AlGa2N3 (Cc) (-1.5% uniaxial deformation along [100]) was studied in PBE0@PBE, where its calculated bandgap energy equals 4.5 eV. Experimentally, AlGa2N3 (alloy, P63mc) has a band gap of 4.09 eV (film, photoluminescence peak).
ordered Hf0.25Zr0.75O2 (P4/mmm) (at 5 GPa) was studied in DFT-PBEsol, where its volume per atom equals 11 Å³/atom.
ordered MgS0.75Te0.25 (P3m1) was studied in AM05 (remark: doubtful: it includes the strain energy of another functional's geometry), where its formation enthalpy equals -1.2 eV per atom.
Within DFT-HSE06, Ge2SbScTe5 (P3m1) is found to have a calculated direct band gap of 0.660 eV.
Within DFT-r2SCAN, ordered Mg0.5Zn0.5O (R-3m) (+3% uniaxial deformation along [11-20]) (remark: without LO-TO splitting) is found to have a highest phonon wavenumber at q = 0 (without LO–TO splitting) of 626 cm⁻¹.
Within DFT-PBE, Au (Im-3m) is found to have a crystallographic density D_x of 18.13 g/cm³, a mean nearest-neighbour (NN) spacing of 2.861 Å, a lattice parameter a of 3.304 Å and a mean distance between the gold site and the 8 closest atoms of 2.861 Å. When Au (fc cubic, Fm-3m) is measured, the density is 19.3 g/cm³ (293 K).
Within GW (G0W0@LDA), YPS4 (I-4) is found to have a calculated direct band gap of 3.327 eV.
Fe2Bi3O7 (Cc) was studied in DFT-r2SCAN, where its maximum local spin moment equals 4.050 μB.
rock-salt CsF (Fm-3m) was studied in MACE-MPA-0 (machine-learned potential) (remark: without LO-TO splitting), where its highest phonon wavenumber at q = 0 (without LO–TO splitting) equals 104 cm⁻¹. Experiment gives CsF (Fm-3m) a highest zone-centre phonon of 127 cm⁻¹ (film, far-infrared transmission).
Within HSE06@PBE, GeSi2O6 (C222) is found to have a calculated bandgap energy of 6.6 eV.
Within DFT-PBE, Al3P2As (Pmm2) is found to have a lattice parameter a of 3.945 Å, a lattice parameter b of 11.84 Å, a unit-cell parameter c of 5.575 Å, a crystallographic density D_x of 2.777 g/cm³, a mean nearest-neighbour (NN) spacing of 2.401 Å and a min. P–1NN distance of 2.380 Å.
Within GFN1-xTB (tight binding), ordered Sn0.25Si0.75 (P-4m2) (under uniaxial strain of +2.25% in the [110] direction, other dimensions fixed) is found to have a minimum optical phonon frequency ω_min at the Γ point (imaginary modes negative) of 79.85 cm⁻¹.
Within GW (G0W0@PBE), RbPbBr3 (Pm-3m) (at 2 GPa) is found to have a calculated direct band gap of 1.767 eV.
Within DFT-PBE, ordered TiSi0.5Ge0.5 (Pmmm) is found to have a minimum optical phonon frequency ω_min at the Γ point (imaginary modes negative) of 81.28 cm⁻¹.
Within DFT-PBEsol, TaMoCo6 (P-6m2) is found to have a calculated bandgap energy of 0.0 eV.
Ba2SrZr2SnO9 (P3m1) ((0001)-plane biaxial strain: +2%) was studied in DFT-PBE, where its harmonic mean of the directional hole effective masses equals 1.248 m0 and its average in-plane stress (tensile positive) equals 5.408 GPa.